crystal	space group	case	theory	remark	theoretical smallest direct gap [eV]	expt.
Ba₄Ge₃S₉Cl₂	P6₃	-	optB86b-vdW	-	2.48	band gap 2.91 eV (hexagonal)
CdNa₂Ge₂S₆	Cc	geometry optimized with r2SCAN	G₀W₀@HSE06	-	4.28	-
rocksalt potassium bromide	-	after r2SCAN+rVV10 structural relaxation	G₀W₀@PBE	-	7.26	band gap 7.4 eV
rhombohedral antimony tritelluride	-	-	r2SCAN, corrected for spin-orbit coupling	-	0.12	-
Tl₆SI₄	P4/mnc	-	r2SCAN+rVV10	-	1.75	band gap 2.04 eV (direct)
Gd₃Ga₅O₁₂ (gadolinium gallium garnet)	Ia-3d	-	DFT-LDA	-	3.44	band gap 5.7 eV (garnet, 298 K)
CsErZnTe₃ (cesium erbium zinc telluride)	Cmcm	-	AM05	4f levels left out	1.31	band gap 2.12 eV (approximate value)
Tl2BiP2S7	C2/c	on the r2SCAN+rVV10 structure	DD-r2SCANH with spin-orbit coupling	-	2.67	-